DFT (PBEsol) predicts that CoNi3Si8 (Pm-3m) has a volume of 13 Å³/atom.
GFN1-xTB (tight binding) gives B3N2As (I-4m2) a volume of 8 Å³/atom.
GFN1-xTB (tight binding) gives InAlPAs (P3m1) (+0.75% biaxial strain in the (0001) plane) a volume of 24 Å³/atom.
MS2 gives NbO (Pm-3m) a volume of 13 Å³/atom. Measurements on it find a volume of 12.44 Å³/atom (diffraction).
DFT (r2SCAN) gives H-phase AlCTi2 a volume of 14 Å³/atom.
SCC-DFTB (tight binding) predicts that Ag (Fm-3m) (-0.75% equibiaxial strain in (001)) has a volume of 19 Å³/atom. As measured, unstrained Ag (Fm-3m) has a volume of 17.05 Å³/atom (293 K, diffraction).
revPBE+D3 predicts that AlSb (F-43m) (+3% uniaxial strain along [110]) has a volume of 30 Å³/atom. In experiments on unstrained AlSb (F-43m), the volume is 28.86 Å³/atom (diffraction).
DFT (PBEsol) predicts that cubic BiK3 has a volume of 39 Å³/atom. Measurements on BiK3 (P63/mmc) find a volume of 45.17 Å³/atom (diffraction).
DFT (PBEsol) predicts that AlBN2 (R3m) (-3% equibiaxial strain in (11-20)) has a volume of 8 Å³/atom.
MACE-MPA-0 (machine-learned potential) predicts that CMoTiZr (P63mc) has a volume of 15 Å³/atom.
DFT-LDA predicts that ScAgSn (F-43m) has a volume of 21 Å³/atom. Measurements on ScAgSn (P-62m) find a volume of 20.94 Å³/atom (293 K, diffraction).
DFT (PBE) gives Au2S (Pn-3m) a volume of 26 Å³/atom. As measured, Au2S (Pn-3m) has a volume of 21.09 Å³/atom (diffraction).